First-principles data

## B2 AlRu
SevenNet-0 (machine-learned potential) results
Hill-averaged shear modulus GH: 57.55 GPa
VRH Young's modulus: 155.8 GPa
C11: 241.2 GPa
C12: 144.9 GPa
C44: 64.84 GPa
Hill-averaged Poisson ratio: 0.353
experiment: shear modulus = 106 GPa (polycrystal, experimental column of Table 8), Young's modulus = 267 GPa (B2), Poisson's ratio = 0.28 (polycrystal, experimental column of Table 8)

## alpha-lithia, -2% equibiaxial strain in (001)
DFT-LDA results
remark: doubtful
harmonic mean of the directional hole effective masses: 1.307 m_0

## InGaN₂ (space group R3m), +3% axial strain in the [0001] direction
GFN1-xTB (tight binding) results
strain energy: 4.939 meV atom⁻¹
applied uniaxial stress (σ > 0 for tension): 3.595 GPa

## Cu3Au-type Pt₃Sn, (001) biaxial strain, ε∥ = +2%, ε⊥ = 0
DFT (PBEsol) results
resistivity–mean free path product in the basal plane: 37.87 10⁻¹⁶ Ω m²
bulk resistivity × MFP, c direction: 28.10 10⁻¹⁶ Ω m²
strain energy: 18.65 meV atom⁻¹
avg. in-plane stress (+ = tension): 8.745 GPa

## Cu3Au-type ZrIr₃
DFT-LDA results
N(E) within ~0.2 eV of EF: 0.677 states/eV per atom
mean Fermi speed: 5.324 10⁵ m/s

## LaLuO₃ (lanthanum lutetium oxide) (space group P6̄m2)
DFT (PBEsol) results
remark: without LO-TO splitting
highest Γ-point phonon frequency: 625 cm-1

## InAl₂N₃ (space group P3̄m1)
GW (G0W0 from PBE) results
calculated lowest direct band-gap energy E_dir: 4.080 eV

## BeZnS₂ (space group P3m1), +1.5% equibiaxial strain in (0001)
PET-MAD-S 1.6 (machine-learned potential) results
cell volume per atom: 17.4 Å3/atom